Calculated properties

Within r2SCAN, Dy2O3 (Pbcn) is found to have a volume per atom of 14 Å^3/atom. Experimentally, Dy2O3 (Ia-3) has a volume of 15.01 Å³/atom (diffraction). Al8V7O24(PO4) (P1) was studied in HSE06 (remark: the magnetic order is undecided), where its maximum local magnetic moment equals 1.40 μ_B, its Js equals 0.18 T and its energetic preference for ferromagnetism over the lowest-lying alternative ordering equals 0.0 meV per magnetic atom. AgMgGaTe3 (Cm) was studied in r2SCAN+rVV10, where its calculated bandgap equals 0.6 eV. Within r2SCAN+rVV10, PbS (P21/c) is found to have a shear modulus G of 13 GPa and a modulus of elasticity in tension of 34 GPa. As measured, PbS (Fm-3m) has a Young's modulus of 70.2 GPa (300 K, ultrasonic pulse-echo). As measured, PbS (galena, Fm-3m) has a shear modulus of 31.9 GPa (single crystal, 298 K). ordered Ga0.5Al0.5Sb (I-42d) was studied in HSE06+D3, where its calculated bandgap equals 1.5 eV. the pyrochlore La2Zr2O7 (1 1 0) surface was studied in r2SCAN, where its surface energy per unit area equals 1.3 J m-2. Within r2SCAN+rVV10, Cs2HgCl4 (Pnma) is found to have a crystallographic density Dx of 4.19 g/cm³, an energy above the lowest-energy combination of other phases of 17 meV per atom and a cohesive energy per atom of 2.81 eV/atom. Within QSGW with the vertex, ZnInAl2AsSe4 (P1) is found to have a QP energy gap at the vertex-corrected QSGW level of 3.11 eV and a minimum direct band gap from QSGW with vertex corrections of 3.11 eV. the Ca2As2O7 (1 0 1) surface (P-1) was studied in r2SCAN, where its surface energy per unit area equals 0.7 J m-2. the Mg11Zn4TiS16 (3 0 1) surface (I4/mmm) was studied in r2SCAN, where its surface energy per unit area equals 0.7 J m-2. The (011) surface of BaMgO2 (Cmcm) was studied in r2SCAN, where its surface energy per unit area equals 0.9 J m-2. Within r2SCAN, Sr3Ti14N21 (P3) is found to have a magnetization M of 0.0 μB/atom. Within r2SCAN, Fe2OsAlGe2 (I4mm) is found to have a shear modulus G of 86 GPa and a modulus of elasticity in tension of 215 GPa. The (100) surface of Mg3WN4 (I-43m) (slab: large) was studied in the study of adsorption in HSE06 (starting from r2SCAN's structures), where its HSE06 adsorption energy of H equals 0.06 eV. Within a search for surface states (r2SCAN), ZnInGaP4H4 (I-4) is found to have a calculated combined extension of occupied and unoccupied surface states into the gap of 0.24 eV, a calculated extent of occupied surface states into the band gap of 0.24 eV and a calculated band gap narrowing due to unoccupied surface states of 0.00 eV. Li7NbO6 (R3) was studied in r2SCAN, where its bulk modulus K equals 102 GPa.